Calculated properties

| Compound | Symmetry | Case | Method | Remark | Result | measured |
|---|---|---|---|---|---|---|
| SnNi5Mg | P4/mmm | - | PBEsol+SOC | - | mean density of states in a window of roughly ±0.2 eV centred on E_F 1.242 states/eV per atom | - |
| Ti2Pd3NiGe3 | Amm2 | - | optB88-vdW | doubtful: it includes the strain energy of another functional's geometry | E_f -0.4 eV atom⁻¹ | - |
| SnIn5Ru6 | Cmmm | -1% (001) biaxial strain | r2SCAN | - | mean density of states in a window of roughly ±0.4 eV centred on E_F 0.908 states/eV per atom; strain energy 2.804 meV per atom; mean in-plane normal stress in the tension-positive convention -2.673 GPa | - |
| V4WC5 | P3m1 | - | rMS-RPBEl | - | E_f 0.0 eV atom⁻¹ | - |
| Pd5Fe3 | P4/mmm | ε_[100] = -2.4%, uniaxial | LDA | - | mean density of states in a window of roughly ±0.2 eV centred on E_F 0.728 states/eV per atom; spin polarization ratio near the Fermi energy -46.82 %; max. atomic spin moment m_s 2.906 μB | - |
| C13H10P4O5 | C2 | - | r2SCAN+D3(BJ) | - | mean first-shell distance ⟨R⟩ for the P site 1.444 Å | - |
| Ba3Lu2S6 | I4/mmm | - | r2SCAN | - | electron effective mass 0.91 m₀ | - |
| 2H-copper gallium oxide | P6_3/mmc | - | PBEsol | without LO-TO splitting | top zone-centre optical mode 749 1/cm | CuGaO2 (rhombohedral delafossite, R-3m): highest zone-centre phonon = 729 cm⁻¹ (Raman spectroscopy) |
| zinc-blende cadmium sulphide | F-43m | - | optB88-vdW | - | volume per atom 26 Å3/atom | volume = 24.81 Å³/atom (diffraction) |
| ordered Sr0.5Ca0.5PbSe2 | Imma | - | HSE06 | - | E_f -1.4 eV atom⁻¹ | - |
| selenium | C2/c | +1% (001) biaxial strain | LC-ωPBE | - | calculated energy gap 6.7 eV | unstrained Se (hexagonal tellurium structure): band gap = 1.8 eV (298 K) |
| AgPd | Pmmn | - | PBEsol | - | calculated energy gap 0.0 eV | - |
| LaMg2Sr | Fm-3m | - | WC | - | lowest q = 0 optical phonon frequency ν_opt (minus sign if imaginary) 106.7 1/cm | - |
| Al2CuNiRu2 | P4mm | - | MACE-MPA-0 (machine-learned potential) | - | Voigt–Reuss–Hill shear modulus 89.14 GPa; E_VRH 230.3 GPa; elastic tensor component C11 261.5 GPa; elastic tensor component C12 148.9 GPa; elastic tensor component C13 142.2 GPa; elastic tensor component C33 271.1 GPa | - |
| GeBi2Te4 | R-3m | -1.2% uniaxial strain along [11-20] | TASK | - | hole effective mass (harmonic mean over directions) 0.177 m₀ | - |
| ilmenite-type LN | R-3 | shear strain of +3.6% between the [1-100] and [0001] directions | PBEsol | - | calculated min. direct gap 3.947 eV | unstrained LiNbO3 (R3c): smallest direct gap = 4.3 eV (single crystal, 298 K, direct transition) |